crystal  symmetry  system  experiment  functional  enthalpy of formation [eV/atom]
α-MnS  Fm3̄m  -  formation enthalpy = -214 kJ/mol, or -1.11 eV/atom (298 K, thermochemical tables)  HSE06 hybrid DFT  -1.17
InCuAsO₃I  P1̄  -  -  r2SCAN+rVV10  -1.17
Ti2Mo2Ru  R-3m  -  -  r2SCAN meta-GGA  -0.38
La₈Rb₈Cs₁₆H₄OF₄₂  P1  -  -  r2SCAN meta-GGA  -3.21
Bi₂S₃  P6₃mc  -  Bi2S3 (bismuthinite, Pnma): formation enthalpy = -143.1 kJ/mol  r2SCAN+rVV10  -0.42
In2Se3  P31m  no spin  In2Se3 (hexagonal): formation enthalpy = -343 kJ/mol  r2SCAN+rVV10  -0.64
GaPtNi₆  Fm3̄m  -  -  r2SCAN meta-GGA  -0.18
Y2Cu2O3HSeS  R-3m  -  -  r2SCAN+D4  -2.06
W₁₂Po₂Se₁₁S₁₁  P3  -  -  r2SCAN+D4  -0.66
Cu₃RhH  P4/mmm  -  -  r2SCAN meta-GGA  0.01
Th₃Y₅O₁₃  R3̄  -  -  BEEF-vdW  -3.62
TaW2Mo2  P4/nmm  -  -  r2SCAN meta-GGA  -0.12